DFT results

crystal & space group & case & experiment & method & remark & result \\
\hline
Zn3CdHg2Se4Te2 & Cm, monoclinic & - & - & Stillinger-Weber (force field) & - & compression modulus 59 GPa \\
Ni3Sn & I4/mmm, tetragonal & (110)-plane biaxial strain: -3% & unstrained Ni3Sn (Fm-3m): volume 13.37 Å³/atom (diffraction) & SOGGA & - & atomic volume 12.0 Å3/atom \\
YGaAl2 & P4/mmm, tetragonal & - & - & MS-B86bl & doubtful & mean Fermi speed 6.783 10⁵ m/s \\
NaRb2TlCl6 & R-3, rhombohedral & - & - & HISS & - & atomic volume 29.3 Å3/atom \\